At the r2SCAN+U level, Ba2CaCu2ZnO6 (space group P4/mmm) shows a volume of 15.5 Å³ per atom.
According to r2SCAN, orthorhombic IrPtZnGa (space group Pmmm) has a volume of 14.0 Å³ per atom.
At the r2SCAN level, tetragonal Zr₄CuZn (space group P4/mcc) shows a volume of 19.5 Å³ per atom.
According to r2SCAN+rVV10, triclinic C₁₅H₁₅N₃O₃S (space group P-1) has a volume of 9.6 Å³ per atom.
At the r2SCAN level, orthorhombic Ba₃RhZn₂ (space group Pnma) shows a volume of 34.3 Å³ per atom.
At the r2SCAN level, cubic ZrCoRhGa (space group F-43m) shows a volume of 14.9 Å³ per atom.
According to r2SCAN, hexagonal Sc₂Cu₃Zn (space group P6₃/mmc) has a volume of 15.1 Å³ per atom.
At the r2SCAN+rVV10 level, triclinic C₁₆H₁₄N₄O₃S (space group P-1) shows a volume of 9.6 Å³ per atom.
According to r2SCAN, monoclinic Na₂AcAlH₈ (space group P2/m) has a volume of 11.6 Å³ per atom.
According to r2SCAN+rVV10, AgHg(BF4)F2 (space group P1) has a volume of 14.1 Å³ per atom.
At the r2SCAN level, trigonal ordered Mg₀.₅Zn₁.₅PtSi (space group P3m1) shows a volume of 15.4 Å³ per atom.
According to r2SCAN+rVV10, C6H14N4O2 (space group C2/c) has a volume of 7.6 Å³ per atom. In the lab, C6H14N4O2 (C2/c) shows a volume of 8.24 Å³/atom (297 K, diffraction).
According to r2SCAN, tetragonal Sc₄PdAl₃ (space group P4/mmm) has a volume of 18.9 Å³ per atom.
According to r2SCAN+rVV10, triclinic KBi₂Cl₇ (space group P-1) has a volume of 28.3 Å³ per atom.
At the r2SCAN+U+rVV10 level, tetragonal Cs₂VCl₄ (space group I4/mmm) shows a volume of 30.5 Å³ per atom.
According to r2SCAN, orthorhombic CoRh₆Ir₅ (space group Immm) has a volume of 13.7 Å³ per atom.
At the r2SCAN+rVV10 level, tetragonal Rb₂GeCl₅F (space group I4mm) shows a volume of 25.4 Å³ per atom.
At the r2SCAN level, orthorhombic Y₄GaGeN (space group Cmcm) shows a volume of 23.1 Å³ per atom.
At the r2SCAN level, tetragonal LaHf₂Co₂ (space group I4/mmm) shows a volume of 19.8 Å³ per atom.
At the r2SCAN+U level, LiNpSn2Cl8 (space group P-1) shows a volume of 29.2 Å³ per atom.
At the r2SCAN level, rhombohedral HfV₆Sn₄ (space group R-3m) shows a volume of 17.3 Å³ per atom.
According to r2SCAN, tetragonal MnIr₄Al₅ (space group P4/mmm) has a volume of 13.5 Å³ per atom.
At the r2SCAN level, tetragonal Sc₂Cu₂Zn (space group P4/mbm) shows a volume of 16.8 Å³ per atom.
According to r2SCAN+rVV10, CoTh2I2 (space group C2/m) has a volume of 31.9 Å³ per atom.